Ge₂SbGaSe₅ [P3m1, #156] by LDA -> theoretical electronic band gap 0.00 eV
Ti2NbN3 [C2/m], C2/m order with 44% unlike pairs by PBE -> theoretical electronic band gap 0.00 eV
MoWS₂Se₂ [P-6m2, #187], ε_biax = -0.5% in the (0001) plane by GFN1-xTB (tight binding) -> theoretical electronic band gap 1.43 eV; vs experiment: MoWS2Se2 (alloy, P63/mmc): optical gap = 1.74 eV (nanostructure, UV-Vis absorbance)
Cd3ZnS3Se [R3m], +0.8% biaxial strain in the (10-10) plane by PBEsol+D3 -> theoretical electronic band gap 1.19 eV
Pb2TiSnO6 [Pmm2] by r2SCAN -> theoretical electronic band gap 2.39 eV
FeAuOS [Cmme, #67], fixed AuFeOSe cell by PBE -> theoretical electronic band gap 0.00 eV
hafnium titanium oxide HfTiO₄ [P-4m2, #115] by r2SCAN -> theoretical electronic band gap 2.77 eV; vs experiment: HfTiO4 (orthorhombic, Pbcn): optical gap = 3.42 eV (film, annealed, indirect allowed transition, XPS Hf:Ti 0.38:0.62, optical absorption)
cubic perovskite BaRuO3 [Pm-3m], at 2 GPa by HSEsol -> theoretical electronic band gap 0.00 eV
barium calcium niobium oxide Ba₂CaNb₃O₉ [Cmmm, #65] by PBE -> theoretical electronic band gap 0.00 eV
bcc Fe [Im-3m], +2% biaxial strain in the (001) plane, other dimensions held by PBE -> theoretical electronic band gap 0.00 eV; vs experiment: unstrained Fe (Im-3m): band gap = 0 eV (a metal, no gap)
indium aluminum nitride InAlN₂ [P3m1, #156] by PBE0@PBE -> theoretical electronic band gap 2.68 eV; vs experiment: Al0.5In0.5N (alloy, wurtzite, P63mc): optical gap = 2.56 eV (film, sputtered on sapphire, degenerate n-type 10^20-10^21 cm-3, Burstein-Moss shifted)
indium aluminum oxide InAlO₃ [R32, #155] by r2SCAN -> theoretical electronic band gap 3.21 eV
Hf2GeSiO8 [I-4], -1.5% biaxial strain in the (110) plane by HSE06@PBE -> theoretical electronic band gap 6.40 eV
TaTiSiGe [Pmmn, #59], ε_biax = +2.4% in the (100) plane by revPBE -> theoretical electronic band gap 0.00 eV
GeBiSb₃S₇ [P3m1, #156] by rVV10 -> theoretical electronic band gap 0.43 eV
PbSbO₃ [Fm-3m, #225] by HSE06 -> theoretical electronic band gap 0.61 eV
strontium calcium zirconium oxide SrCaZr₂O₆ [P4/mmm, #123] by HSE06@PBE -> theoretical electronic band gap 5.21 eV
SrGa2Se4 [Cccm], +2.4% biaxial strain in the (010) plane by PBEsol+D3 -> theoretical electronic band gap 1.80 eV
Cd₂P₂O₇ [C2/m, #12] by HSE06 -> theoretical electronic band gap 4.66 eV
FeRuTe₂Se₂ [P2/m, #10], ε_biax = +1% in the (100) plane by HSE06 (remark: doubtful) -> theoretical electronic band gap 0.67 eV
GeSi₆C [Pm, #6], ε_biax = +1% in the (010) plane by PBEsol -> theoretical electronic band gap 0.00 eV
beta-Ge₃N₄ by HSE06@PBE -> theoretical electronic band gap 3.63 eV
Si₅Ge₃Sn₂ [R3m, #160], -1.2% uniaxial deformation along [0001] by optB86b-vdW -> theoretical electronic band gap 0.00 eV
Au2AgGe [P-6m2] by WC -> theoretical electronic band gap 0.00 eV